Simulation summary

[HSE06 with spin-orbit coupling] ordered GaAs0.75P0.25 (P-43m): band gap with spin-orbit coupling in HSE06 = 1.63 eV, split-off energy of the valence edge in HSE06 = 0.307 eV, spin splitting at the valence edge in HSE06 = 0.000 meV, spin splitting at the conduction edge in HSE06 = 0.000 meV, linear coefficient of the conduction edge's spin splitting in HSE06 = 0.00 eV Å, share of Rashba's pattern in the conduction edge's spins in HSE06 = 0.00 %; vs experiment: GaAs0.75P0.25 (alloy, F-43m): band gap 1.72 eV (film, photoluminescence)
[HSE06 with spin-orbit coupling] Mg3SbN (Pm-3m): band gap with spin-orbit coupling in HSE06 = 1.25 eV, split-off energy of the valence edge in HSE06 = 0.517 eV, spin splitting at the valence edge in HSE06 = 0.000 meV, linear coefficient of the valence edge's spin splitting in HSE06 = 0.00 eV Å, share of Rashba's pattern in the valence edge's spins in HSE06 = 0.00 %, spin splitting at the conduction edge in HSE06 = 0.000 meV; vs experiment: Mg3SbN (Pm-3m): smallest direct gap 1.3 eV (film, 295 K, optical absorption onset)
[HSE06 with spin-orbit coupling] wurtzite cadmium sulfide (P63mc): band gap with spin-orbit coupling in HSE06 = 2.21 eV, split-off energy of the valence edge in HSE06 = 0.066 eV, spin splitting at the valence edge in HSE06 = 0.000 meV, linear coefficient of the valence edge's spin splitting in HSE06 = 0.00 eV Å, share of Rashba's pattern in the valence edge's spins in HSE06 = 0.00 %, spin splitting at the conduction edge in HSE06 = 0.000 meV; vs experiment: band gap 2.42 eV
[HSE06 with spin-orbit coupling] CaBi2O(BO3)2 (Pnma): band gap with spin-orbit coupling in HSE06 = 4.02 eV, spin splitting at the valence edge in HSE06 = 0.000 meV, linear coefficient of the valence edge's spin splitting in HSE06 = 0.00 eV Å, share of Rashba's pattern in the valence edge's spins in HSE06 = 0.00 %, spin splitting at the conduction edge in HSE06 = 0.000 meV, linear coefficient of the conduction edge's spin splitting in HSE06 = 0.00 eV Å
[HSE06 with spin-orbit coupling] AgMg2GaTe4 (I-42m): band gap with spin-orbit coupling in HSE06 = 1.94 eV, split-off energy of the valence edge in HSE06 = 0.815 eV, spin splitting at the valence edge in HSE06 = 6 meV, linear coefficient of the valence edge's spin splitting in HSE06 = 0.23 eV Å, share of Rashba's pattern in the valence edge's spins in HSE06 = 0.00 %, share of the valence edge's spins on one axis in HSE06 = 50 %
[HSE06 with spin-orbit coupling] YBi3Ta12O36 (Cm): band gap with spin-orbit coupling in HSE06 = 4.20 eV, spin splitting at the valence edge in HSE06 = 1 meV, spin splitting at the conduction edge in HSE06 = 7 meV, linear coefficient of the conduction edge's spin splitting in HSE06 = 0.15 eV Å, share of Rashba's pattern in the conduction edge's spins in HSE06 = 47 %, share of the conduction edge's spins on one axis in HSE06 = 100 %
[HSE06 with spin-orbit coupling] Mg4Hg3PbSi8P16 (I-4): band gap with spin-orbit coupling in HSE06 = 0.00 eV
[HSE06 with spin-orbit coupling] MgBeTe2 (I-42d): band gap with spin-orbit coupling in HSE06 = 2.57 eV, split-off energy of the valence edge in HSE06 = 0.954 eV, spin splitting at the valence edge in HSE06 = 0.000 meV, linear coefficient of the valence edge's spin splitting in HSE06 = 0.00 eV Å, share of Rashba's pattern in the valence edge's spins in HSE06 = 0.00 %, spin splitting at the conduction edge in HSE06 = 0.000 meV
[HSE06 with spin-orbit coupling] HgCdTeS (R3m): band gap with spin-orbit coupling in HSE06 = 0.00 eV
[HSE06 with spin-orbit coupling] ordered In0.125Ga0.875Sb (F-43m): band gap with spin-orbit coupling in HSE06 = 0.37 eV, split-off energy of the valence edge in HSE06 = 0.788 eV, spin splitting at the valence edge in HSE06 = 0.000 meV, spin splitting at the conduction edge in HSE06 = 0.000 meV, linear coefficient of the conduction edge's spin splitting in HSE06 = 0.00 eV Å, share of Rashba's pattern in the conduction edge's spins in HSE06 = 0.00 %
[HSE06 with spin-orbit coupling] ScIn7Al24P32 (P-43m): band gap with spin-orbit coupling in HSE06 = 2.31 eV, split-off energy of the valence edge in HSE06 = 0.098 eV, spin splitting at the valence edge in HSE06 = 0.000 meV, split-off energy of the conduction edge in HSE06 = 0.014 eV, spin splitting at the conduction edge in HSE06 = 0.000 meV, linear coefficient of the conduction edge's spin splitting in HSE06 = 0.00 eV Å
[HSE06 with spin-orbit coupling] Ga3AlP4 (I-42m): band gap with spin-orbit coupling in HSE06 = 2.25 eV, split-off energy of the valence edge in HSE06 = 0.087 eV, spin splitting at the valence edge in HSE06 = 0.000 meV, linear coefficient of the valence edge's spin splitting in HSE06 = 0.00 eV Å, share of Rashba's pattern in the valence edge's spins in HSE06 = 0.00 %, spin splitting at the conduction edge in HSE06 = 1 meV
[HSE06 with spin-orbit coupling] InAs (indium arsenide): band gap with spin-orbit coupling in HSE06 = 0.30 eV, split-off energy of the valence edge in HSE06 = 0.389 eV, spin splitting at the valence edge in HSE06 = 0.000 meV, spin splitting at the conduction edge in HSE06 = 0.000 meV, linear coefficient of the conduction edge's spin splitting in HSE06 = 0.00 eV Å, share of Rashba's pattern in the conduction edge's spins in HSE06 = 0.00 %; vs experiment: band gap 0.35 eV (zincblende, 298 K, direct)